Crystal & Space group & System & Method & Remark & Calculated band gap [eV] & observed \\
\hline
Lu$_2$HfN$_3$ & P$\bar{3}$m1, no. 164 & at the lattice parameters of Y$_2$HfN$_3$ & HSE06 & - & 0.0 & - \\
BaCaIrAgN & Imma, no. 74 & +1% isotropic strain within the (001) plane & HISS+SOC & - & 0.0 & - \\
Ti2NbAl3 & P-3m1 & - & PBEsol & - & 0.0 & - \\
BaPtP2 & P2/m & - & HSE06 & - & 0.0 & - \\
Na$_3$LiCl$_3$Br & P4/mmm, no. 123 & - & HSE06 & - & 6.4 & - \\
RuIr2CuAl4 & P4mm & - & vdW-DF-C09 & - & 0.0 & - \\
RhBiSe & P213 & - & HISS & - & 0.9 & - \\
Na$_2$LaBiSe$_3$S & Pm, no. 6 & - & HSE06 & - & 2.2 & - \\
HgGa$_4$Bi$_4$Te & R3m, no. 160 & - & HSE06 & - & 0.0 & - \\
BeMg$_3$Te$_4$ & Cm, no. 8 & -1.5% strain applied along the [010] axis & LDA & - & 2.1 & - \\
SrNa$_2$SiSSe$_3$ & Cm, no. 8 & - & evGW@r2SCAN & - & 4.3 & - \\
HfTi3C2 & Pm & - & HSE06 & - & 0.0 & - \\
SrLaAg$_2$Ga$_2$ & P$\bar{3}$m1, no. 164 & - & HISS+SOC & - & 0.0 & - \\
MgCd$_3$S$_2$Se$_2$ & R3m, no. 160 & - & HISS & - & 1.3 & - \\
Pb$_2$Sn$_2$HgS$_5$ & Cm, no. 8 & (010) biaxial strain, ε$_∥$ = +1.5%, ε$_⊥$ = 0 & HSE06 & - & 1.1 & - \\
In$_5$GaAs$_2$Sb$_4$ & C2, no. 5 & +1.5% isotropic strain within the (001) plane & HISS & - & 0.3 & - \\
Sn$_2$S$_3$ & C2/m, no. 12 & - & HISS+SOC & - & 0.0 & Sn2S3 (Pnma): band gap = 1.15 eV (powder, optical measurement) \\
Sr$_2$Ca$_2$Mg$_2$Sb$_3$As & Cm, no. 8 & - & r2SCAN & - & 1.1 & - \\
Ca$_2$Mg$_2$AsTe$_2$Cl & Imm2, no. 44 & - & HSE03 & - & 1.9 & - \\
monoclinic Ga$_2$O$_3$ & - & - & CAM-B3LYP & - & 7.3 & band gap = 4.6 eV (beta, monoclinic, powder, 300 K, diffuse reflectance) \\
AsNbO$_4$ & Cmc2$_1$, no. 36 & - & B3LYP & - & 3.7 & - \\
Ru4S3OCl4 & P3m1 & - & BEEF-vdW & doubtful: it relaxed to a cell whose proportions differ from the given one's by over 8% & 0.0 & - \\
Zr$_3$IrRhNiAl$_3$ & P$\bar{6}$, no. 174 & - & SOGGA & - & 0.0 & - \\
AgZn$_2$GaTe$_4$ & I$\bar{4}$2m, no. 121 & - & HSE06 & - & 1.6 & - \\
ScMgPd$_6$ & P4/mmm, no. 123 & - & HSE06 & - & 0.0 & - \\
CuSn2 & I4/mcm & - & MS1 & - & 0.0 & - \\
Mg$_2$CoSn & P6$_3$/mmc, no. 194 & +1% strain applied along the [11$\bar{2}$0] axis & HSE06 & - & 0.0 & - \\
RbLiTa$_2$O$_6$ & Pmm2, no. 25 & at the lattice parameters of KLiTa$_2$O$_6$ & r2SCAN & - & 2.7 & - \\
Rb$_3$NaAuICl$_2$ & Pm, no. 6 & +1.5% shear, axes [100] and [010] & r2SCAN & - & 3.4 & - \\
CaZn2AlSi & Imm2 & - & r2SCAN-L & - & 0.0 & - \\
Ir$_2$RhCu & Pmm2, no. 25 & - & WC & - & 0.0 & - \\
Hf$_2$PbSiO$_8$ & Cmm2, no. 35 & - & LDA & - & 1.5 & - \\